Compound; Symmetry; System; Theory; Remark; Volume [Å³ per atom]; expt.
MgO8SnV2; Amm2; -; PET-OMat-S (machine-learned potential); -; 12.6; -
Nb3S8Ta; P-6m2; -; optB88-vdW; -; 20.0; -
NbO8TiW2; Pmmm; +3% uniaxial strain parallel to [010]; r2SCAN; -; 11.4; -
ilmenite-type ZnSiO3; R-3; -; r2SCAN; -; 9.0; ZnSiO3 (C2/c): volume = 11.05 Å³/atom (diffraction)
Ca3F8Mg; Cmmm; -2% biaxial strain parallel to (010); PBE; -; 12.7; -
PbO (lead(II) oxide); Pmn21; +1.5% biaxial strain parallel to (010); rev-vdW-DF2; -; 19.5; unstrained PbO (P4/nmm): volume = 19.83 Å³/atom (295 K, diffraction)
CNb3O2; P-3m1; -; PBEsol; -; 10.9; -
AsGa3Sb2; I-4m2; +1.5% biaxial strain parallel to (001); LAK; -; 29.0; -
pyrite-type nickel disulfide; Pa-3; -; PET-MAD-S 1.6 (machine-learned potential); -; 14.7; volume = 15.24 Å³/atom (135 K, diffraction)
AlInN2Zr4; P-6m2; +2% biaxial strain parallel to (0001); PET-OMAD-S (machine-learned potential); -; 17.0; -
Sr2MgMoO6; I4/m; +1.2% uniaxial strain along [100]; PBEsol; -; 12.2; unstrained Sr2MgMoO6 (P-1): volume = 12.27 Å³/atom (diffraction)
AlAs2GaIn2N2; Fmm2; -; MACE-MPA-0 (machine-learned potential); doubtful: it relaxed to a cell whose proportions differ from the given one's by over 8%; 18.6; -